Simulation summary

- V2CrMoPt8 (Fmmm): PBEsol+DMFT (remark: not the ground state) computed VBM–CBM gap 0.00 eV
- CdMg4O5 (I-4m2), +2.25% shear, axes [001] and [100]: TASK computed VBM–CBM gap 3.33 eV
- Cd3Hg2S5 (I-4m2): r2SCAN computed VBM–CBM gap 0.78 eV
- Pb3Se4Sn (C2/m): HSE06 computed VBM–CBM gap 0.55 eV
- GeSi4C (Cm): mBEEF computed VBM–CBM gap 0.00 eV
- LiGaS2 (I-42d): rVV10 computed VBM–CBM gap 2.94 eV [experiment: LiGaS2 (orthorhombic Pna21): band gap = 4.15 eV (single crystal, optical absorption)]
- Ge2PdS4SeTe (P1): r2SCAN+D3(BJ) computed VBM–CBM gap 0.49 eV
- MgTa2O6 (Amm2): r2SCAN+D3(BJ) computed VBM–CBM gap 4.27 eV [experiment: MgTa2O6 (P42/mnm): band gap = 4.28 eV (absorption edge in optical transmission)]